At the r²SCAN level, TaCd3 (Pm-3m, no. 221) shows a volume per atom of 19.4 Å³/atom.

At the MACE-MPA-0 (machine-learned potential) level, Cu3NbSe2S2 (Cmm2, no. 35) shows a volume per atom of 22.4 Å³/atom.

According to MACE-MPA-0 (machine-learned potential), Ta2Nb4C3 (C2/m, no. 12) (C2/m order with 44% unlike pairs) has a total energy with respect to the C2/m configuration with 50% unlike-atom pairs of -1.855 meV per atom.

According to PBEsol, CoNi2Sn6 (I4/mmm, no. 139) (-0.8% biaxial strain in the (001) plane) has an ε_⊥ (normal to the (001) plane) of 0.693 %.

At the HSE06 level, Ba2SnTiO6 (P4/mmm, no. 123) (started as Pmm2) shows a theoretical VBM–CBM gap of 3.74 eV.

According to rev-vdW-DF2, BeSiP2 (P-6m2) has a calculated density of 2.495 g cm⁻³, a ⟨d_NN⟩ of 2.182 angstrom, a lattice parameter a of 3.780 angstrom, a lattice parameter c of 5.329 angstrom and an avg. NN distance at the P site (3 neighbors) of 2.182 angstrom.

At the MEAM (force field) level, FeCo9 (P-6m2, no. 187) (+4.5% uniaxial strain along [1-100]) shows a volume per atom of 11.3 Å³/atom.

When unstrained CrSb2 (I4/mcm) is measured, the saturation moment per atom is 0.4 μB (saturation moment). At the PBEsol level, CrSb2 (Pnn2, no. 34) (-3.6% uniaxial strain along [010], other dimensions held) shows a magnetic moment per atom of 0.00 μB/atom.

At the LAK level, KMnP (P4/nmm, no. 129) (+3% biaxial strain in the (001) plane) (remark: not the ground state) shows a magnetic moment per atom of 1.12 μB/atom.

According to PBE, Mn3SnN (R-3m, no. 166) (at 4 GPa) has a volume per atom of 12.2 Å³/atom.

According to MACE-MPA-0 (machine-learned potential), Ti2NbCo4Al5 (Pm, no. 6) (-2.25% biaxial strain in the (100) plane, other dimensions held) has a total energy per atom referenced to zero strain of 15.61 meV per atom and an average in-plane stress (tensile positive) of -8.558 GPa.

At the vdW-DF level, ZrTiC (R3m, no. 160) (remark: doubtful: it includes the strain energy of another functional's geometry) shows a heat of formation of -0.70 eV/atom.

At the PBE level, Cs2AgYCl6 (Fm-3m, no. 225) (+4.5% uniaxial strain along [001]) shows a theoretical VBM–CBM gap of 3.61 eV.

At the r2SCAN+D3(BJ) level, W3NbS4Te4 (P3m1, no. 156) (-1.2% biaxial strain in the (0001) plane) (remark: doubtful) shows a DOS near E_F (about ±0.4 eV) of 0.251 states/eV per atom.

At the SevenNet-l3i5 (machine-learned potential) level, SnCSi2Te8 (P3m1, no. 156) (remark: without LO-TO splitting) shows a top zone-centre optical mode of 579 cm-1.

At the SevenNet-l3i5 (machine-learned potential) level, Zr2GeSiO8 (I-4) shows a volume per atom of 10.5 Å³/atom.

According to PBEsol+D3, ordered GaP0.5As0.5 (P3m1, no. 156) has a volume per atom of 21.4 Å³/atom.

At the PBE level, SrSnS3 (Amm2, no. 38) (at 3 GPa) shows a volume per atom of 24.2 Å³/atom.

According to GFN1-xTB (tight binding), Ga3AlSbPAs2 (Pm) (-0.75% biaxial strain in the (001) plane) has a volume per atom of 23.9 Å³/atom.

According to AM05, Ga3N2P (P6_3mc, no. 186) (at 1.5 GPa) has a volume per atom of 14.1 Å³/atom.

At the r2SCAN+rVV10 level, Na2CaSiO4 (I-42m, no. 121) shows a theoretical E_g^dir of 5.167 eV.

According to MS2, MnS (R-3m, no. 166) (+3.6% biaxial strain in the (0001) plane) has a theoretical VBM–CBM gap of 1.53 eV.

At the LAK level, Ti4GeSi7 (C2) (+3% uniaxial strain along [001]) shows a theoretical VBM–CBM gap of 0.00 eV.

According to PBE, NbP (P6_3/mmc, no. 194) has a DOS near E_F (about ±0.2 eV) of 0.664 states/eV per atom, a mean magnitude of the group velocity on the Fermi surface of 3.558 10⁵ m/s, a shear modulus (VRH average) of 63.90 GPa, a Young's modulus (Voigt–Reuss–Hill average) of 170.6 GPa, a single-crystal elastic constant C11 of 239.6 GPa and a single-crystal elastic constant C12 of 124.9 GPa.